DFT results

## La₂Ru₃Pt₃B₄ (P6/mmm, no. 191)
PET-OMat-S (machine-learned potential) results
shear modulus (Hill average): 82.11 GPa
Young's modulus (Hill average): 216.4 GPa
elastic constant C11: 306.9 GPa
elastic constant C12: 136.5 GPa
elastic constant C13: 153.1 GPa
elastic constant C33: 285.2 GPa

## ordered Mg₀.₅Zn₀.₅O (R3̄m, no. 166)
rigid-ion Morse (force field) results
shear modulus (Hill average): 106.7 GPa
Young's modulus (Hill average): 267.1 GPa
energy relative to the Pmm2 structure: -117.2 meV/atom

## InGaBi2 (P3m1)
PET-OMat-S (machine-learned potential) results
shear modulus (Hill average): 15.13 GPa
Young's modulus (Hill average): 39.24 GPa
elastic constant C11: 53.83 GPa
elastic constant C12: 24.56 GPa
elastic constant C13: 17.55 GPa
elastic constant C33: 62.48 GPa

## NaMgBi (P4/nmm, no. 129)
AM05 results
shear modulus (Hill average): 13.09 GPa
Young's modulus (Hill average): 33.21 GPa
elastic constant C11: 57.02 GPa
elastic constant C12: 6.30 GPa
elastic constant C13: 11.70 GPa
elastic constant C33: 42.51 GPa

## PbSiO₃ (Cmcm, no. 63)
MACE-MPA-0+D3(BJ) (machine-learned potential) results
shear modulus (Hill average): 72.47 GPa
Young's modulus (Hill average): 181.7 GPa
Poisson's ratio (Hill average): 0.253
longitudinal speed of sound in a polycrystal: 5.152 km/s
transverse speed of sound in a polycrystal: 2.961 km/s
elastic Debye temperature: 435.3 K
experimental value: PbSiO3 (amorphous): Young's modulus 44.08 GPa

## Au₂PdIn (P4/mmm, no. 123)
PET-MAD-S 1.6 (machine-learned potential) results
shear modulus (Hill average): 21.40 GPa
Young's modulus (Hill average): 60.51 GPa
elastic constant C11: 140.3 GPa
elastic constant C12: 115.1 GPa
elastic constant C13: 103.0 GPa
elastic constant C33: 134.9 GPa

## PdNi₃Si₈ (P4/mmm, no. 123)
MACE-MPA-0 (machine-learned potential) results
shear modulus (Hill average): 32.10 GPa
Young's modulus (Hill average): 89.96 GPa
elastic constant C11: 199.0 GPa
elastic constant C12: 117.0 GPa
elastic constant C13: 131.0 GPa
elastic constant C33: 213.5 GPa

## ordered In₀.₄Ga₀.₆P (C2, no. 5)
GFN1-xTB (tight binding) results
shear modulus (Hill average): 35.04 GPa
Young's modulus (Hill average): 90.49 GPa
Poisson's ratio (Hill average): 0.291
Vickers hardness (empirical estimate): 5.292 GPa
longitudinal speed of sound in a polycrystal: 5.339 km/s
transverse speed of sound in a polycrystal: 2.898 km/s

## Al₇GaP₄As₄ (Pmm2, no. 25)
GFN1-xTB (tight binding) results
shear modulus (Hill average): 33.61 GPa
Young's modulus (Hill average): 86.66 GPa

## NaNbO₂ (P3m1, no. 156)
MACE-MPA-0 (machine-learned potential) results
remark: doubtful: it relaxed to a cell whose proportions differ from the given one's by over 8%
shear modulus (Hill average): 39.04 GPa
Young's modulus (Hill average): 105.5 GPa
elastic constant C11: 193.9 GPa
elastic constant C12: 92.56 GPa
elastic constant C13: 77.19 GPa
elastic constant C33: 187.2 GPa

## Li₂MnV₃O₈ (R3m, no. 160)
MACE-MPA-0 (machine-learned potential) results
shear modulus (Hill average): 34.17 GPa
Young's modulus (Hill average): 94.07 GPa
elastic constant C11: 223.7 GPa
elastic constant C12: 110.1 GPa
elastic constant C13: 81.83 GPa
elastic constant C33: 169.3 GPa

## C₅Si₇ (Cm, no. 8)
GFN1-xTB (tight binding) results
shear modulus (Hill average): 46.35 GPa
Young's modulus (Hill average): 123.1 GPa
Poisson's ratio (Hill average): 0.328
longitudinal speed of sound in a polycrystal: 8.304 km/s
transverse speed of sound in a polycrystal: 4.206 km/s
elastic Debye temperature: 588.7 K

## Mg₂Hg₃STe₄ (Cm, no. 8)
PET-MAD-S 1.6 (machine-learned potential) results
shear modulus (Hill average): 12.64 GPa
Young's modulus (Hill average): 34.34 GPa

## HfTiSe₂Te₂ (P2/m, no. 10)
MACE-MPA-0 (machine-learned potential) results
shear modulus (Hill average): 10.95 GPa
Young's modulus (Hill average): 24.76 GPa
Poisson's ratio (Hill average): 0.130
longitudinal speed of sound in a polycrystal: 2.034 km/s
transverse speed of sound in a polycrystal: 1.327 km/s
elastic Debye temperature: 141.8 K

## Ga3Al2PAs4 (R3m)
GFN1-xTB (tight binding) results
shear modulus (Hill average): 30.75 GPa
Young's modulus (Hill average): 79.28 GPa
elastic constant C11: 109.5 GPa
elastic constant C12: 42.23 GPa
elastic constant C13: 35.99 GPa
elastic constant C33: 116.5 GPa

## Al₆PAs₅ (P3m1, no. 156)
PET-OMat-S (machine-learned potential) results
shear modulus (Hill average): 40.89 GPa
Young's modulus (Hill average): 102.6 GPa
elastic constant C11: 131.3 GPa
elastic constant C12: 43.00 GPa
elastic constant C13: 34.23 GPa
elastic constant C33: 140.7 GPa

## Mo₂Ni (Fm3̄m, no. 225)
EAM (force field) results
remark: doubtful: the cell is unstable against strain in DFT
shear modulus (Hill average): 36.30 GPa
Young's modulus (Hill average): 100.6 GPa
elastic constant C11: 204.9 GPa
elastic constant C12: 118.6 GPa
elastic constant C44: 32.31 GPa

## GeTaCSn (P3m1, no. 156)
SevenNet-l3i5 (machine-learned potential) results
shear modulus (Hill average): 19.96 GPa
Young's modulus (Hill average): 55.95 GPa
elastic constant C11: 111.1 GPa
elastic constant C12: 81.66 GPa
elastic constant C13: 77.56 GPa
elastic constant C33: 167.5 GPa

## Ca₂RuH₆ (Fm3̄m, no. 225)
PBEsol results
shear modulus (Hill average): 43.96 GPa
Young's modulus (Hill average): 106.5 GPa
elastic constant C11: 129.9 GPa
elastic constant C12: 27.30 GPa
elastic constant C44: 39.65 GPa

## Ir2NiSi6 (I4/mmm)
PET-OMat-S (machine-learned potential) results
shear modulus (Hill average): 36.41 GPa
Young's modulus (Hill average): 101.8 GPa
elastic constant C11: 216.2 GPa
elastic constant C12: 117.8 GPa
elastic constant C13: 158.1 GPa
elastic constant C33: 215.1 GPa

## GaP (P6̄m2, no. 187)
rev-vdW-DF2 results
shear modulus (Hill average): 22.71 GPa
Young's modulus (Hill average): 57.61 GPa
elastic constant C11: 188.5 GPa
elastic constant C12: 84.41 GPa
elastic constant C13: 8.64 GPa
experimental value: GaP (F-43m): Young's modulus 142 GPa; GaP (zincblende, F-43m): shear modulus 58 GPa (isotropic polycrystal average)

## HgCdSTe (P3m1, no. 156)
MACE-MPA-0 (machine-learned potential) results
shear modulus (Hill average): 13.26 GPa
Young's modulus (Hill average): 35.72 GPa
elastic constant C11: 56.65 GPa
elastic constant C12: 31.38 GPa
elastic constant C13: 27.05 GPa
elastic constant C33: 65.53 GPa

## PtFeNi₂ (R3m, no. 160)
PET-OMat-S (machine-learned potential) results
shear modulus (Hill average): 85.65 GPa
Young's modulus (Hill average): 224.1 GPa
elastic constant C11: 334.8 GPa
elastic constant C12: 142.4 GPa
elastic constant C13: 113.5 GPa
elastic constant C33: 345.2 GPa

## AlP (P-6m2)
GFN1-xTB (tight binding) results
shear modulus (Hill average): 29.61 GPa
Young's modulus (Hill average): 79.02 GPa
energy relative to the zinc blende structure: 328.9 meV/atom
Poisson's ratio (Hill average): 0.335
longitudinal speed of sound in a polycrystal: 6.714 km/s
transverse speed of sound in a polycrystal: 3.348 km/s

## 1T-HfSe2 (P-3m1)
optB88-vdW results
shear modulus (Hill average): 22.87 GPa
Young's modulus (Hill average): 56.34 GPa
elastic constant C11: 120.2 GPa
elastic constant C12: 24.90 GPa
elastic constant C13: 9.87 GPa

## ordered Sn₀.₅Ge₀.₂₅Si₀.₂₅ (P4̄m2, no. 115)
PBE+D3 results
remark: doubtful
shear modulus (Hill average): 29.73 GPa
Young's modulus (Hill average): 74.40 GPa
elastic constant C11: 94.21 GPa
elastic constant C12: 18.86 GPa
elastic constant C13: 35.89 GPa
elastic constant C33: 78.61 GPa

## KSn₂AsBr₂ (P6̄m2, no. 187)
SevenNet-l3i5 (machine-learned potential) results
shear modulus (Hill average): 2.84 GPa
Young's modulus (Hill average): 8.20 GPa
elastic constant C11: 32.11 GPa
elastic constant C12: 19.11 GPa
elastic constant C13: 17.06 GPa
elastic constant C33: 41.84 GPa

## zinc-blende AlSb
MACE-MPA-0+D3(BJ) (machine-learned potential) results
shear modulus (Hill average): 25.43 GPa
Young's modulus (Hill average): 67.09 GPa
elastic constant C11: 83.91 GPa
elastic constant C12: 50.66 GPa
elastic constant C44: 33.82 GPa
Poisson's ratio (Hill average): 0.319
experimental value: shear modulus 31.9 GPa, Young's modulus 79.4 GPa (zincblende, isotropic polycrystal average), C11 89.4 GPa (ZnS type, single crystal, adiabatic), C12 43.4 GPa, C44 40.76 GPa (zinc blende, 300 K), Poisson's ratio 0.268 (isotropic average of measured elastic constants)

## Ag2BiAsS4 (C2/m)
PET-OMat-S+D3(BJ) (machine-learned potential) results
shear modulus (Hill average): 23.95 GPa
Young's modulus (Hill average): 64.80 GPa
Poisson's ratio (Hill average): 0.353
longitudinal speed of sound in a polycrystal: 4.012 km/s
transverse speed of sound in a polycrystal: 1.913 km/s
elastic Debye temperature: 236.3 K

## fluorite-type CoSi₂ (Fm3̄m, no. 225)
MACE-MPA-0 (machine-learned potential) results
shear modulus (Hill average): 72.91 GPa
Young's modulus (Hill average): 194.3 GPa
elastic constant C11: 240.9 GPa
elastic constant C12: 169.9 GPa
elastic constant C44: 117.6 GPa
experimental value: Young's modulus 160 GPa, C11 225 GPa (single crystal, 298 K, ultrasonic), C12 138 GPa (single crystal, 298 K, ultrasonic), C44 84 GPa (single crystal, 298 K, ultrasonic)

## WRuO₄ (P4̄2₁m, no. 113)
PET-OMat-S (machine-learned potential) results
shear modulus (Hill average): 101.8 GPa
Young's modulus (Hill average): 266.9 GPa
elastic constant C11: 325.2 GPa
elastic constant C12: 225.8 GPa
elastic constant C13: 167.3 GPa
elastic constant C33: 342.5 GPa

## ScNbNi2 (Pm)
PET-OMat-S (machine-learned potential) results
shear modulus (Hill average): 36.95 GPa
Young's modulus (Hill average): 101.8 GPa
Poisson's ratio (Hill average): 0.378
longitudinal speed of sound in a polycrystal: 5.216 km/s
transverse speed of sound in a polycrystal: 2.314 km/s
elastic Debye temperature: 312.8 K